Simulation summary

Task: estimate the r2SCAN result for Pd12Au3Al intermetallic (space group No. 123).
Answer: cell volume per atom 15 Å³/atom

Q: What does r2SCAN+U+rVV10 give for the thallium copper bromide Tl2Cu3Br8 (space group No. 12)?
A: The cell volume per atom is 27 Å³/atom.

Task: estimate the r2SCAN result for ZrCu3Zn intermetallic (space group No. 11).
Answer: cell volume per atom 14 Å³/atom

Q: What does r2SCAN give for the scandium silicide Sc4Si3 (space group No. 220)?
A: The cell volume per atom is 20 Å³/atom.

Task: estimate the r2SCAN result for SrMgAgAl2 intermetallic (space group No. 44).
Answer: cell volume per atom 23 Å³/atom

Q: What does r2SCAN+rVV10 give for the barium iron sulfide Ba2FeS3 (space group No. 62)?
A: The cell volume per atom is 26 Å³/atom.

Q: What does r2SCAN give for Ti10Ge6C (space group No. 162)?
A: The cell volume per atom is 15 Å³/atom.

Task: estimate the r2SCAN result for Ti6Zn2CN (space group No. 225).
Answer: cell volume per atom 14 Å³/atom

Task: estimate the r2SCAN+rVV10 result for the sodium silver gold chloride NaAg2AuCl8 (space group No. 10).
Answer: cell volume per atom 25 Å³/atom

Q: What does r2SCAN give for the nickel titanium sulfide NiTi2S4 (space group No. 227)?
A: The cell volume per atom is 17 Å³/atom.

Q: What does r2SCAN+rVV10 give for the cesium rubidium selenide CsRbSe5 (space group No. 8)?
A: The cell volume per atom is 32 Å³/atom.

Q: What does r2SCAN give for La2AgZn3Ge4 (space group P-4m2)?
A: The cell volume per atom is 20 Å³/atom.

Task: estimate the r2SCAN result for La2Ni3Al5 intermetallic (space group No. 72).
Answer: cell volume per atom 18 Å³/atom

Q: What does r2SCAN give for Pb6(BP4O16)(PO4) (space group No. 81)?
A: The cell volume per atom is 15 Å³/atom.

Task: estimate the r2SCAN result for CoPt intermetallic (space group No. 141).
Answer: cell volume per atom 13 Å³/atom
In experiments on CoPt (P4/mmm), the volume is 13.34 Å³/atom (diffraction).

Q: What does r2SCAN+U give for Zn2MnSiO6 (space group No. 4)?
A: The cell volume per atom is 11 Å³/atom.

Q: What does r2SCAN give for the calcium thallium lead nitride Ca4TlPbN2 (space group No. 38)?
A: The cell volume per atom is 22 Å³/atom.

Q: What does r2SCAN give for Sc2Hf2Rh3 intermetallic (space group No. 166)?
A: The cell volume per atom is 19 Å³/atom.

Task: estimate the r2SCAN result for Sr2PdCuGa4 intermetallic (space group No. 38).
Answer: cell volume per atom 21 Å³/atom

Task: estimate the r2SCAN result for Pd4AuZn3 intermetallic (space group No. 123).
Answer: cell volume per atom 15 Å³/atom

Task: estimate the r2SCAN result for HfPdPtIn intermetallic (space group No. 216).
Answer: cell volume per atom 18 Å³/atom

Q: What does r2SCAN give for the scandium iridium gallium boride Sc2Ir5GaB2 (space group No. 127)?
A: The cell volume per atom is 13 Å³/atom.

Q: What does r2SCAN+rVV10 give for the potassium magnesium tin selenide K2MgSnSe4 (space group No. 121)?
A: The cell volume per atom is 28 Å³/atom.

Q: What does r2SCAN+rVV10 give for KNaTl2Br8 (space group I-4)?
A: The cell volume per atom is 33 Å³/atom.

Task: estimate the r2SCAN result for ZnIn2Ga6 (space group P2/m).
Answer: cell volume per atom 20 Å³/atom

Q: What does r2SCAN give for La2MgNi4Ge3 (space group P-4m2)?
A: The cell volume per atom is 17 Å³/atom.

Q: What does r2SCAN give for the magnesium nickel antimonide Mg4NiSb (space group No. 71)?
A: The cell volume per atom is 21 Å³/atom.

Task: estimate the r2SCAN+rVV10 result for the cobalt platinum niobium selenide Co2PtNb4Se12 (space group No. 12).
Answer: cell volume per atom 21 Å³/atom

Task: estimate the r2SCAN result for KLuSiS4 (space group No. 4).
Answer: cell volume per atom 24 Å³/atom

Task: estimate the r2SCAN+rVV10 result for Rb2Ca2AsP (space group No. 99).
Answer: cell volume per atom 33 Å³/atom

Q: What does r2SCAN+rVV10 give for the bismuth mercury chloride BiHgCl3 (space group No. 2)?
A: The cell volume per atom is 27 Å³/atom.

Q: What does r2SCAN+rVV10 give for In4Se3S (space group No. 31)?
A: The cell volume per atom is 32 Å³/atom.